formula	symmetry	case	functional	result	observed
TiVO4	C2221	-	r2SCAN+U	total magnetic moment per atom 0.17 μB/atom	-
L21 Co₂GaNb	-	j: 0.0, double counting: fixed, bands: pbesol, kelvin: 600	PBEsol+DMFT at 600 K with J = 0 eV and a fixed double counting, paramagnetic	paramagnetic DMFT band gap 0.0 eV; m*/m_band (DMFT) 1.44; DMFT Sommerfeld coefficient per mole of formula units 18.7 mJ/(mol K²); maximum single-axis long-lived local moment of the paramagnetic phase from DMFT 0.24 μ_B; maximum root-mean-square z component of the instantaneous local moment in DMFT 1.58 μ_B	-
Al₃Fe₄Si	I4/mmm	-	the RPA on formation and cohesion (on r2SCAN's orbitals)	formation energy in the random phase approximation -0.182 eV atom⁻¹; cohesive energy in the random-phase approximation 4.06 eV atom⁻¹	-
CaHg₈	I4/mmm	(301) face	r²SCAN	E_surf 0.33 J/m²	-
SbSe₂	C2/m	-	vdW-DF-cx	formation enthalpy -0.21 eV atom⁻¹	-
C₂RhTi₃	P6₃/mmc	(202̄1) face	LDA	E_surf 2.57 J/m²	-
vanadium diphosphide	C2/m	-	r2SCAN, Reuss's bound at 300 K	bulk modulus (Reuss bound) at 300 K calculated with r²SCAN 153.1 GPa	-
FeH₆Sr₂	Fm3̄m	-	r2SCANh	formation enthalpy -0.58 eV atom⁻¹	-
FeO₆Sr₂Ta	P2₁/c	-	r2SCAN+U	atomic volume 12.5 A^3/atom	volume = 12.57 Å³/atom (diffraction)
Nb₂O₆Zr	P4₂/mnm	non-spin-polarized	r²SCAN	atomic volume 12.2 A^3/atom	-
YNi2Ga	P63/mmc	-	r²SCAN	atomic volume 16.3 A^3/atom	-
Ba₂O₇Si₂Zn	C2/c	-	r²SCAN	density 4.72 g/cm3; decomposition energy (negative if stable) -18 meV/atom; atomization energy per atom 5.90 eV atom⁻¹	Ba2O7Si2Zn (C2/c): density = 4.75 g/cm³ (Eu-doped)
AlCuGeS₄	I4̄	-	HSE06	calculated Eg 2.97 eV	-
PS₃Sc₄	Pm3̄m	-	derived from ABINIT (r2SCAN) and from the RPA on formation and cohesion (on r2SCAN's orbitals)	abs(ΔEf(RPA) − ΔEf(DFT)) 0.08 eV atom⁻¹	-
C₃GaTi₄ MAX phase	-	-	r²SCAN	calculated Eg 0.00 eV	-
indium bismuthide	F4̄3m	-	r2SCAN+rVV10	relative energy of the rock-salt structure 60 meV/atom	-
chalcopyrite magnesium germanium arsenide	-	(102) face	r²SCAN	E_surf 0.69 J/m²	-
K4ZnP2	R-3m	(0001) surface	r²SCAN	IP 2.49 eV	-
AgTe₅	Cmcm	-	r2SCAN+rVV10	atomic volume 29.5 A^3/atom	-
Se₈Sr₆Zr	Fm3̄m	-	r2SCAN+rVV10	density 4.43 g/cm3; decomposition energy (negative if stable) 21 meV/atom; atomization energy per atom 4.82 eV atom⁻¹	-
Ba₂O₄V	P2₁/c	-	r2SCANh	r2SCANh band gap 1.82 eV; Eg,dir − Eg (r2SCANh) 0.04 eV	-
CaCu3Ti4O12	Im-3	-	HSE06	E (HSE06) 327 GPa; rigidity modulus 129 GPa; bulk modulus of elasticity 232 GPa; minimum single-crystal shear modulus G_min 117.1 GPa; universal anisotropy index 0.071	Young's modulus = 256 GPa (powder, instrumented indentation), bulk modulus = 212 GPa (powder, energy-dispersive X-ray diffraction to 46 GPa at room temperature)
B₂C₆Ca	Fmm2	-	AFQMC on cohesion (against r2SCAN)	AFQMC correction to the cohesive energy -0.16 eV atom⁻¹	-
ordered Hg₀.₄Cd₀.₄Zn₀.₂Te	Cm	-	G₀W₀@r2SCAN (with r2SCAN's spin-orbit coupling added)	calculated smallest direct gap from G0W0 with spin-orbit coupling 0.69 eV; calculated G₀W₀+SOC gap difference Eg(direct) − Eg(fundamental) 0.00 eV	-